Simulation summary

Formula	Symmetry	Method	Formation energy from the elements [eV atom⁻¹]	experiment
monoclinic ordered NBr0.5Cl0.5	C2/c, #15	r²SCAN+rVV10	-0.07	-
orthorhombic CaPtInSn	Cmc21, #36	r2SCAN	-0.82	-
rhombohedral Rb2ZnSnBr6	R-3, #148	r²SCAN+rVV10	-1.33	-
monoclinic AuO	C2/m, #12	r²SCAN+rVV10	-0.08	-
hexagonal Sc2VCo3	P63/mmc, #194	r2SCAN	-0.20	-
SrFeO3	C2/m	r²SCAN+U	-2.09	-
HfSe2IBr	P-1	r²SCAN+rVV10	-1.10	-
orthorhombic Zr4PtN2	Cmcm, #63	r2SCAN	-1.50	-
hexagonal Ce(HSO4)3	P63, #173	r²SCAN+U	-1.81	-
rhombohedral La2Rh3Al	R-3m, #166	r2SCAN	-0.89	-
orthorhombic Au2Zn3Ga	Pmc21, #26	r2SCAN	-0.15	-
orthorhombic TiTaW14	Cmmm, #65	r2SCAN	-0.05	-
tetragonal Pd4Au3Ga	I4/mmm, #139	r2SCAN	-0.29	-
RbAgCdTe2	I-4m2	r²SCAN+rVV10	-0.68	-
hexagonal Hf4ZnC2S	P-6m2, #187	r2SCAN	-1.05	-
rhombohedral PbInI3	R-3, #148	r²SCAN+rVV10	-0.59	-
monoclinic Mg4Pd2In3	C2/m, #12	r2SCAN	-0.42	-
Sc2Zr2Co2In5	P2/m	r2SCAN	-0.43	-
hexagonal LaRu3B2	P6/mmm, #191	r2SCAN	-0.44	-
Sr2CoGa3	P63/mmc	r2SCAN	-0.29	-
Sc10RuAl3	P63/mmc	r2SCAN	-0.35	-
orthorhombic Ba5LaSi6	Pnma, #62	r2SCAN	-0.58	-
CuGa2Cl8	P21/c	r²SCAN+U+rVV10	-1.15	-
Nd(OH)3	P63/m	r2SCAN	-2.07	formation enthalpy = -1403 kJ/mol (powder, 298.15 K, solution calorimetry)
monoclinic ordered CaAuIn1.5Al0.5	Cm, #8	r2SCAN	-0.63	-
tetragonal LaCo4Sn6	I-42m, #121	r2SCAN	-0.14	-
rhombohedral Cu3NbTe3S	R3m, #160	r²SCAN+rVV10	-0.42	-
NaMnBr3	R-3	r²SCAN+U+rVV10	-1.45	-
monoclinic Ta2Mo9	C2/m, #12	r2SCAN	-0.10	-
Mn3Pt5	Cmmm	r2SCAN	-0.64	-
SrMg2Au2Ga2	R-3m	r2SCAN	-0.58	-
tetragonal Fe3Rh2	I4/mmm, #139	r2SCAN	-0.21	-